Simulation summary

Ti2TaMoAl8 (space group Pmm2), Zn substituting for Al (site 3 of 8), 1 in 16 by HSE06 => average DOS within approximately ±0.4 eV of the Fermi level 0.371 states/eV per atom
CaZnSn (space group F-43m) by TM => average DOS within approximately ±0.2 eV of the Fermi level 0.141 states/eV per atom
CrFeSb4 (space group P2/m, no. 10) by PBEsol+SOC => magnetization M 0.59 μB per atom
double perovskite CoNbO6Sr2 (space group Fm-3m, no. 225), Sn substitutional on Co (Sn_Co), 1-in-4 replacement by PBEsol (remark: doubtful: two programs disagree under PBEsol) => substitution energy E_sub -0.95 eV
TaTi (space group Cmmm, no. 65), (100) face, 9.3 Å thick layer by HSE12 (remark: doubtful: the cells may differ in a second way, such as a distortion that only some of them made, so their differences needn't come from the stated change) => vacuum work function 4.75 eV
Cd2Cs3RbSn2Te8 (space group P222, no. 16) by r²SCAN => formation enthalpy -0.82 eV per atom
Ge2IrPt (space group P2_1/m, no. 11), (010) face, 7.4 Å thick layer by BLYP (remark: doubtful: it includes the strain energy of another functional's geometry) => E_surf 0.86 J/m2
chalcopyrite CuGaSe2 (space group I-42d) by HSEsol => calculated VBM–CBM gap 1.21 eV; vs experimental value: band gap = 1.7 eV (experimental value quoted from Samanta)
BiHfO6Sr2 (space group P2_1/c, no. 14), (010) face, 11.9 Å thick layer by WC => electron affinity 3.77 eV
HgTeCl (space group P-1), sheet, 3 layers by mBEEF => ionisation energy 5.71 eV
chalcopyrite silver aluminium sulfide, Re substitutional on Ag (Re_Ag), 1-in-8 replacement by r²SCAN => net μ_spin per cell 2 μ_B
CuNbTe2 (space group P2_1/m, no. 11) by MS-B86bl (remark: doubtful: it includes the strain energy of another functional's geometry) => formation enthalpy -0.35 eV per atom
Pd4Ti4Zn (space group I4/mmm, no. 139) by PBEsol => wavenumber of the lowest-lying optical phonon at the Brillouin zone centre (negative if imaginary) 86.89 cm-1
BiPt4Sb3Se4 (space group Cm, no. 8) by LDA (remark: doubtful: it includes the strain energy of another functional's geometry) => mixing enthalpy with respect to Pmn21 PtSbSe and Pmn21 PtBiSe -1.954 meV per atom
tavorite-type FFeLiO4S by r²SCAN => lattice parameter along the a axis 5.160 Å, lattice parameter b 5.472 Å, c 7.217 Å
Nb2PdSe6 (space group C2/m, no. 12), As substitutional on Se (As_Se) (site 2 of 3), 1-in-30 replacement by r²SCAN => average DOS within approximately ±0.4 eV of the Fermi level 0.219 states/eV per atom